Simulation summary

* Nb₇O₁₁ in P-4m2: DFT (r2SCAN) formation enthalpy -2.54 eV/atom
* Hf₂Sb₃SnZr₃ in Cmcm: r²SCAN+rVV10 formation enthalpy -0.70 eV/atom
* CeO₆PaSc in Cmcm: r²SCAN+U formation enthalpy -3.89 eV/atom
* Fe₄KRbS₆ in Amm2: DFT (r2SCAN) formation enthalpy -0.92 eV/atom
* HfO₆Se₂ in C2/m: r²SCAN+rVV10 formation enthalpy -1.82 eV/atom
* F₅I₃Si in Cm: r²SCAN+D4 formation enthalpy -2.03 eV/atom
* HfLiNO in I4₁md: PBE0 formation enthalpy -2.25 eV/atom
* AgP₂RhS₆ in P-31c: r²SCAN+rVV10 formation enthalpy -0.35 eV/atom
* Cl₃Li₂Na in Cmc2₁: DFT (r2SCAN) formation enthalpy -2.05 eV/atom
* TbMgCd4 in F-43m: DFT (PBE) formation enthalpy -0.14 eV/atom
* CoGe₂O₆Sr in P-31m: r²SCAN+U formation enthalpy -2.09 eV/atom
* BiCl₂CuS in Cmcm: HSE06+D3 formation enthalpy -0.74 eV/atom
* GaPt₂SiU in P4/nmm: DFT (r2SCAN) formation enthalpy -0.90 eV/atom
* CoH₃Zr in Cmcm: DFT (PBE) formation enthalpy -0.41 eV/atom
* Ca4N5 in Pbam: DFT (PBE) formation enthalpy -0.61 eV/atom
* BF₄Rb in Pnma: r²SCAN+rVV10 formation enthalpy -3.29 eV/atom [measured: formation enthalpy = -1880 kJ/mol (298.15 K, National Bureau of Standards critical evaluation of thermochemical measurements)]